PBEsol predicts that TiAl (P2/m) has a V/N of 15.9 Å³ per atom. LDA predicts that BaSrTiSnO6 (Pmm2) has a lattice parameter along the a axis of 5.593 Å, a cell length b of 5.616 Å, a cell length c of 4.017 Å, a ρ of 6.417 g/cm^3 and a mean nearest-neighbour distance of 2.092 Å. PW91 gives ZrHf5C6 (C2/m) a V/N of 12.7 Å³ per atom. SevenNet-l3i5 (machine-learned potential) predicts that Sr2HfSnO6 (P4/m) has an incompressibility of 151 GPa. PBE+D3 gives cubic barium fluoride (Fm-3m, No. 225) (-0.8% strain applied along the [111] axis) a V/N of 20.2 Å³ per atom. Experiment gives unstrained BaF2 (Fm-3m) a volume of 19.86 Å³/atom (diffraction). PBEsol predicts that Ni3AgIn6 (P3m1, No. 156) (-2.4% isotropic strain within the (11-20) plane) has a perpendicular strain ε⊥ along the (11-20) normal of 2.219 %. r²SCAN predicts that wolframite nickel(II) tungstate (-1.5% isotropic strain within the (001) plane) has a lattice parameter along the a axis of 4.517 Å, a cell length b of 5.578 Å, a cell length c of 4.976 Å, a ρ of 8.118 g/cm^3, a mean nearest-neighbour distance of 1.881 Å and a distance from nickel to the closest atom in its first coordination shell of 2.022 Å. Experimentally, NiWO4 (P2/c) has a = 4.6, b = 5.666, c = 4.912 Å (powder X-ray diffraction, on the paper's own axes). PET-OMat-S (machine-learned potential) predicts that Y2ScGaN4 (R-3m) has a V/N of 12.7 Å³ per atom. PBE predicts that B1 hafnium monocarbide (remark: without LO-TO splitting) has a highest phonon wavenumber at q = 0 (without LO–TO splitting) of 426 cm-1. LDA predicts that VNbC2 (P4/mmm, No. 123) has a V/N of 9.9 Å³ per atom. rigid-ion Morse (force field) gives GeSi2O6 (C2, No. 5) (+3.6% isotropic strain within the (010) plane) a V/N of 14.8 Å³ per atom. GFN1-xTB (tight binding) predicts that Ga2AlPAs2 (I-4m2, No. 119) has a V/N of 22.7 Å³ per atom.